Simulation summary

rhombohedral C1 Hg1 O1 Sn1 (R3m), (11-20)-oriented surface, film thickness 7.2 Å; r2SCANh; computed band gap: 1.39 eV
Co1 Ni1 Si2, (010)-oriented film, ca. 12 Å thick, in the ordered crystal's own setting, outermost Co sites occupied by Pt; DFT (PBEsol); computed band gap: 0.00 eV
rhombohedral Sb2 Se2 Te1 (R-3m), 2D sheet, 2 layers thick; HSE06 hybrid DFT; computed band gap: 0.71 eV
Mg2SnS3 (P-3m1), (10-10) surface, 16.4 Å film; HSE06@PBE; computed band gap: 1.46 eV
trigonal barium silicide, (11-20)-oriented surface, film thickness 4.1 Å; DFT-LDA; computed band gap: 0.00 eV [expt.: bulk BaSi2 (orthorhombic): band gap 1.3 eV (polycrystal, resistivity vs temperature)]
monoclinic Ge1 Si2 (C2/m), (010)-oriented surface, 7.8 Å slab, dangling bonds saturated with H; PBE0@PBE; computed band gap: 2.54 eV
WC-type vanadium(III) nitride, (11-20)-oriented surface, film thickness 5.5 Å; RPBE; computed band gap: 0.00 eV [expt.: bulk VN (NaCl type, Fm-3m): band gap 0 eV (a metal, no gap)]
trigonal Al1 As3 Ga2 In3 P3 (P31m); r2SCAN meta-GGA; computed band gap: 0.46 eV
monoclinic K1 S2 Sb1 (C2/c), (001)-oriented surface, film thickness 11.9 Å; DFT (PBE); computed band gap: 1.47 eV [expt.: bulk K1 S2 Sb1 (C2/c): band gap 1.67 eV (polycrystal, 300 K, database entry flagged as not calculated)]
face-centered cubic ytterbium, (001)-oriented surface, film thickness 10.7 Å; DFT (PBEsol); computed band gap: 0.00 eV [expt.: bulk Yb (Fm-3m): band gap 0 eV (a metal, no gap)]
cubic K2 Nb1 O6 Ta1 (Fm-3m); HSE06 hybrid DFT; computed band gap: 3.17 eV [expt.: KTa0.5Nb0.5O3 (alloy): band gap 3.6 eV]
Hf2 S3 Se5 V2, 2D sheet; DFT (PBEsol); computed band gap: 0.00 eV
GdB12 (Fm-3m), (001) surface, 7.5 Å film; DFT (PBEsol); computed band gap: 0.00 eV
Ta1 W1, (100)-oriented film, t ≈ 8 Å, outermost Ta atoms replaced with Ti; DFT (PBE); computed band gap: 0.00 eV
trigonal Hf1 S1 Se1 (P3m1), 2D sheet, 1L; DFT-LDA; computed band gap: 0.60 eV
ordered Hg0.5Cd0.5Se, (11-20)-oriented film, t ≈ 9 Å, outermost Se atoms replaced with Te; DFT (PBE); computed band gap: 1.20 eV
orthorhombic C1 Si2 (Imm2), (100)-oriented surface, film thickness 9.7 Å; BLYP; computed band gap: 0.60 eV
PdNi2 (P-3m1), (11-20) surface, 6.6 Å film; DFT (PBE); computed band gap: 0.00 eV
monoclinic As1 In3 N1 Sb1 (Cm); vdW-DF; computed band gap: 0.00 eV
beta-elemental tin, (001)-oriented surface, film thickness 4.0 Å; r2SCAN meta-GGA; computed band gap: 0.00 eV [expt.: bulk Sn (I41/amd): band gap 0 eV (a metal, no gap)]
molybdic anhydride-II, 2D sheet, 1L; PBE0@PBE; computed band gap: 3.93 eV [expt.: bulk MoO3 (orthorhombic alpha-MoO3, Pnma): band gap 3.2 eV]
monoclinic In1 Sb3 Se3 Te3 (Cm); HSEsol; computed band gap: 0.31 eV
cubic cadmium difluoride; DFT (PBEsol); computed band gap: 2.89 eV [expt.: band gap 8.0 eV (approximate value)]
monoclinic ordered Sc0.6In0.4N (C2/m); HSEsol; computed band gap: 2.50 eV